Simulation summary

formula  symmetry  system  functional  remark  result  expt.
MgZnO2  P3m1  (11-20) surface, 8.2 Å film  DFT-PBEsol  -  specific surface energy 1.24 J/m^2  -
boron arsenide  Fmm2  free-standing 2D crystal, 1L  DFT-r2SCAN  -  calculated direct gap Eg,dir 1.007 eV  bulk BAs (zinc blende, F-43m): smallest direct gap 4.12 eV (300 K, spectroscopic ellipsometry)
Ti4NbRu5  P4/m  -  MACE-MPA-0 (machine-learned potential)  -  ΔEf -0.65 eV per atom  -
strontium nitride fluoride  -  film, in (11-20) orientation,, ~8 Å thick ({110} of the parent cubic lattice)  DFT-HSE06  -  calculated band gap 1.17 eV  -
Li2AgIn  F-43m  neutral Li-on-In antisite defect, 32 atoms per supercell, pure elements as reference  WC  doubtful: it includes the strain energy of another functional's geometry  energy of formation 0.80 eV  -
TaSiC2  R3m  neutral C-on-Si antisite, 28-atom cell  DFT-PBEsol  -  DOS within ~0.4 eV of EF 0.373 states/eV per atom  -
silica  -  film, in (100) orientation,, ca. 13 Å thick, outermost oxygen exchanged for sulfur  HSE06@PBE  -  electron affinity χ 3.30 eV  -
Rb3CuO2  P2_1/c  Ba-on-Rb substitution (site 2 of 3), substitution level 1/12  DFT-PBEsol  -  lattice parameter a 6.877 Å; b 9.553 Å; unit cell dimension c 9.598 Å; mean distance between the dopant and its 3 nearest neighbours 2.612 Å; atomic volume change ΔΩ/Ω0 3.371 %  -
TiMo  Cmmm  (100) surface, 10.9 Å film  DFT-PBE  doubtful: it includes the strain energy of another functional's geometry  specific surface energy 2.45 J/m^2  -
Se2S  C2  -  PET-MAD-S 1.6+D3(BJ) (machine-learned potential)  doubtful: it relaxed to a cell whose proportions differ from the given one's by over 8%  mean atomic volume 27.1 Å³ per atom  -
ordered PbSe0.75Te0.25  C2/m  -  DFT-PBEsol  -  shortest interatomic contact 3.054 Å  -
ordered Sn0.5Ge0.5Se0.25S0.75  -  free-standing 2D crystal  DFT (LDA)  doubtful: it includes the strain energy of another functional's geometry  mixing energy relative to isostructural SnGeSe2 and SnGeS2 sheets 17.58 meV per atom  -
Co2ZrSi2  I4/mmm  (100)-oriented surface, 5.6 Å slab  DFT-PBEsol  -  specific surface energy 2.86 J/m^2  -
CdHgSSe  R3m  (11-20) surface, 6.5 Å film  DFT-r2SCAN  -  ⟨dNN⟩ 2.534 Å; extent of the slab's atomic coordinates along the surface normal 4.775 Å; shortest interatomic contact 2.466 Å  -
SnScSbS4  F222  -  GLLB-SC  -  calculated band gap 0.26 eV  -
ordered Ga0.25Al0.75Sb0.75As0.25  Amm2  -  r²SCAN+D3(BJ)  doubtful: it includes the strain energy of another functional's geometry  ΔEf -0.27 eV per atom  -